Simulation summary

Experimentally, TaC (Fm-3m) has a plasma energy of 7.9 eV (fit to optical phase data). With DFT-PBEsol, we obtain for rock-salt tantalum carbide a density of states within about 0.2 eV of the Fermi energy of 0.311 states/eV per atom, a mean Fermi velocity ⟨v_F⟩ of 9.643 10⁵ m/s, an isotropically averaged Drude plasma energy of 8.320 eV and a directionally averaged resistivity–mean free path product of 6.901 10⁻¹⁶ Ω m².

Calculations on CaAl2Si2-type BaCd2As2 (space group P-3m1) with DFT-PBEsol yield a volume per atom of 26.7 Å^3/atom.